Simulation summary

1. H₂Mg in No. 62: DD-PBE0 calculated band gap 2.95 eV
2. PbHg2S3 in Cc: DFT-HSE06 (remark: doubtful: it relaxed to a cell whose proportions differ from the given one's by over 8%) calculated band gap 2.00 eV
3. CdHg₂Te₅Zn₂ in No. 160: DFT-r2SCAN calculated band gap 0.46 eV
4. anti-ThCr2Si2-type BiGd₂O₂, uniaxial strain ε = +1% along [001]: HSE12 calculated band gap 0.00 eV
5. chalcopyrite GeSb₂Zn in No. 122: DFT (LDA) calculated band gap 0.00 eV
6. Fe2BiSbO8 in Immm: HISS (remark: not the ground state; doubtful) calculated band gap 2.73 eV
7. AsRbZn in No. 194, in the KZnAs lattice: DFT-HSE06 calculated band gap 1.26 eV
8. GaO₆Y₃ in No. 36, pressure: 8 GPa: DFT-r2SCAN calculated band gap 4.58 eV [measured: GaO6Y3 (Cmc21) at ambient pressure: band gap = 5.49 eV (powder, UV-visible absorption)]
9. BaBrSe in No. 71: GLLB-SC calculated band gap 3.07 eV
10. ordered Ge₀.₁₂₅Si₀.₈₇₅ in No. 156, ε_biax = -1.5% in the (10-10) plane: DFT-HSE06 calculated band gap 0.70 eV
11. rock-salt OSr: DFT-HSE06 calculated band gap 4.76 eV [measured: band gap = 6.0 eV]
12. CuAl7 in Pmmm: HSE12s calculated band gap 0.00 eV
13. In₂N₄ScY in No. 166: DFT-PBEsol calculated band gap 1.93 eV
14. CaZn2Ga2N4 in Cm: DFT-r2SCAN calculated band gap 1.38 eV
15. Cu₂LaO₂ScTe₂ in No. 99, in the YScCu₂O₂Te₂ lattice: DFT-HSE06 calculated band gap 1.24 eV
16. K₆O₂Te in No. 162: DFT-HSE06 calculated band gap 2.03 eV